Within r2SCANh, löllingite (iron diarsenide) is found to have a calculated band gap of 1.18 eV. Experimentally, it has a band gap of 0.22 eV.
cubic perovskite BaNbO3 (Pm-3m) was studied in DFT-PBEsol, where its calculated band gap equals 0.00 eV.